First-principles data

BeZnSe2 in P3m1, +4.5% shear strain between [1-100] and [0001] / PET-OMat-S (machine-learned potential) (remark: without LO-TO splitting) / highest-frequency Γ mode without LO–TO splitting: 492 cm^-1
Lu4Bi3P in Pm-3m / PBEsol (remark: doubtful) / vL (polycrystal): 3.471 km/s / polycrystalline transverse sound velocity: 2.042 km/s / Debye temperature derived from elastic moduli: 225.3 K
Fe3Co3Ga2C in P4mm, +1% biaxial strain in the (001) plane / PBEsol / magnetization M: 0.81 Bohr magnetons per atom
W3Nb4 in R-3m, on the lattice of W3Mo4 / AM05 / mean density of states in a window of roughly ±0.2 eV centred on EF: 0.915 states/eV per atom
rock salt lead selenide in Fm-3m / GFN1-xTB (tight binding) / vL (polycrystal): 4.196 km/s / polycrystalline transverse sound velocity: 2.296 km/s / Debye temperature derived from elastic moduli: 257.3 K; vs experimental value: longitudinal speed of sound 3200 m/s (300 K, ultrasonic pulse-echo), transverse speed of sound 1750 m/s (300 K, ultrasonic pulse-echo), Debye temperature 141 K (rock-salt)
LaInSb in I41md, on the lattice of LaInBi / revPBE / mean density of states in a window of roughly ±0.2 eV centred on EF: 0.483 states/eV per atom
SrLaCuO4 in Cmmm, -2.4% biaxial strain in the (001) plane / r²SCAN / mean density of states in a window of roughly ±0.4 eV centred on EF: 0.241 states/eV per atom / energy relative to the unstrained structure: 12.42 meV/atom / mean in-plane normal stress in the tension-positive convention: -6.397 GPa
CuSn8Sb in C222 / MACE-MPA-0 (machine-learned potential) (remark: without LO-TO splitting) / highest-frequency Γ mode without LO–TO splitting: 135 cm^-1
cubic perovskite barium zirconate, -0.8% uniaxial strain along [111] / LDA (remark: without LO-TO splitting) / highest-frequency Γ mode without LO–TO splitting: 530 cm^-1; vs experimental value: unstrained BaZrO3 (cubic perovskite, Pm-3m): highest zone-centre phonon 516 cm⁻¹ (single crystal, infrared reflectivity with Kramers-Kronig analysis)
ordered K0.5Na0.5Ta0.5Nb0.5O3 in Pmmm, -1.6% biaxial strain in the (100) plane / MACE-MPA-0 (machine-learned potential) / volume per atom: 12.7 Å3/atom
ordered In0.5Al0.5Sb in P-4m2, -1% biaxial strain in the (110) plane / B3LYP / calculated Eg^dir: 1.668 eV
Cu2ZrP2 in P-3m1, -2.4% uniaxial strain along [0001] / PBE / calculated band-gap energy: 0.00 eV
In3Ag5O4 in C2/m / r²SCAN (remark: doubtful: it relaxed to a cell whose proportions differ from the given one's by over 8%) / mean density of states in a window of roughly ±0.4 eV centred on EF: 0.250 states/eV per atom
SrCeO3 (strontium cerate) in P3m1 / r²SCAN / bulk elastic modulus: 111 GPa; vs experimental value: SrCeO3 (orthorhombic perovskite (Pbnm), Pnma): bulk modulus 110.1 GPa (powder, equation of state)
KLaRu2O6 in I-42m / r²SCAN / magnetization M: 0.40 Bohr magnetons per atom
ordered In0.5Ga0.5Bi in P3m1 / PET-OMAD-S (machine-learned potential) / stiffness matrix element C44: 12.75 GPa
monoclinic sodium carbonate, +3% biaxial strain in the (001) plane / r²SCAN (remark: doubtful) / hole effective mass (harmonic mean over directions): 3.619 mₑ
Y3Sc3FeSb2 in Amm2, +2% uniaxial strain along [010], other dimensions held / PET-OMat-S (machine-learned potential) / energy relative to the unstrained structure: 2.613 meV/atom / applied uniaxial stress (σ > 0 for tension): 1.688 GPa
HfPtSe4 in P2/m / PET-OMat-S+D3(BJ) (machine-learned potential) (remark: without LO-TO splitting) / highest-frequency Γ mode without LO–TO splitting: 224 cm^-1
LiCuTi4S8 in F-43m, +1% uniaxial strain along [111] / PBEsol (remark: doubtful) / mean density of states in a window of roughly ±0.4 eV centred on EF: 0.490 states/eV per atom
ordered Sc0.5Al0.5N in P4/mmm / LDA / bulk elastic modulus: 239 GPa
PbF4 (lead tetrafluoride) in I4/mmm, at 4 GPa / HSEsol / calculated Eg^dir: 3.884 eV
Ba4La2Fe6O13 in Fmmm / PBE+U / magnetization M: 0.00 Bohr magnetons per atom
rock salt magnesium sulfide, +0.75% biaxial strain in the (111) plane / RPBE / calculated Eg^dir: 3.772 eV
Ag5In3Sb4 in Pmm2, +0.8% biaxial strain in the (001) plane / revPBE / mean density of states in a window of roughly ±0.4 eV centred on EF: 0.368 states/eV per atom
ZnGa2Se4 (zinc gallium selenide) in Ama2, -0.5% biaxial strain in the (001) plane / PBEsol / volume per atom: 23.4 Å3/atom
ZrGeSi2O8 in C2/m / PBEsol (remark: without LO-TO splitting) / highest-frequency Γ mode without LO–TO splitting: 849 cm^-1
Ga2AlN3 in Cm / AM05 / conduction-band effective mass: 0.22 mₑ
wurtzite indium antimonide in P63mc, +2.4% uniaxial strain along [11-20] / r²SCAN / calculated band-gap energy: 0.00 eV; vs experimental value: unstrained InSb (sphalerite, F-43m): band gap 0.18 eV (at Γ)
rhombohedral barium titanate / HSE06 / calculated Eg^dir: 4.019 eV; vs experimental value: BaTiO3 (tetragonal, P4mm): smallest direct gap 3.13 eV (single crystal, 298 K, from k^2 extrapolation, optical absorption edge)
Ba2FeNbO6 (barium iron niobate) in P4/mmm, +1.5% biaxial strain in the (001) plane, other dimensions held / PBEsol / magnetization M: 0.42 Bohr magnetons per atom
Mo2Ag2Cu in I4mm, +4.5% shear strain between [100] and [001] / PBE / mean density of states in a window of roughly ±0.2 eV centred on EF: 0.769 states/eV per atom / energy relative to the unstrained structure: 7.998 meV/atom / shear stress: 3.654 GPa